DFT results

- tin silicide SnSi₅ (I4̄m2): PET-MAD-S 1.6 (machine-learned potential) atomic volume 22 Å^3/atom
- niobium monoxide (Pm3̄m): LDA atomic volume 12 Å^3/atom [experiment: volume 12.44 Å³/atom (diffraction)]
- magnesium silver antimonide (F4̄3m): PET-OMAD-S (machine-learned potential) atomic volume 23 Å^3/atom [experiment: MgAgSb (I-4c2): volume 22.27 Å³/atom (diffraction)]
- tantalum (Im3̄m): r2SCAN atomic volume 18 Å^3/atom [experiment: volume 18.06 Å³/atom (diffraction)]
- potassium telluride (Fm3̄m): PBEsol atomic volume 44 Å^3/atom [experiment: volume 45.15 Å³/atom (diffraction)]
- Al3BN4 (P-43m): PBEsol atomic volume 9 Å^3/atom
- NaNCO (R3m): r2SCAN atomic volume 14 Å^3/atom [experiment: volume 13.93 Å³/atom (diffraction)]
- zinc-blende aluminum antimonide, -3% biaxial strain in the (110) plane: PBE+D3 atomic volume 29 Å^3/atom [experiment: unstrained AlSb (F-43m): volume 28.86 Å³/atom (diffraction)]
- MgO (Fm-3m), -0.5% biaxial strain in the (001) plane: PBE+D3(BJ) atomic volume 9 Å^3/atom [experiment: unstrained MgO (Fm-3m): volume 9.33 Å³/atom (298 K, diffraction)]
- alpha-boron (R3̄m), -2% biaxial strain in the (0001) plane: r2SCAN+rVV10 atomic volume 7 Å^3/atom [experiment: unstrained B (R-3m): volume 7.32 Å³/atom (diffraction)]
- ordered Sc₀.₅In₀.₅N (R3m): PET-OMat-S (machine-learned potential) atomic volume 15 Å^3/atom
- NiAs-type PtSn: PET-OMat-S (machine-learned potential) atomic volume 21 Å^3/atom [experiment: volume 19.91 Å³/atom (diffraction)]
- cadmium lead fluoride Cd₃PbF₈ (Pm3̄m): PBEsol atomic volume 14 Å^3/atom
- TiSiC₂ (P3m1), +0.75% uniaxial strain along [11-20]: PBEsol atomic volume 11 Å^3/atom
- strontium monosilicide (Cmcm): PBE atomic volume 28 Å^3/atom [experiment: volume 27.64 Å³/atom (diffraction)]
- fluorite cadmium fluoride, +2.4% biaxial strain in the (001) plane: WC atomic volume 13 Å^3/atom [experiment: unstrained CdF2 (Fm-3m): volume 13.03 Å³/atom (diffraction)]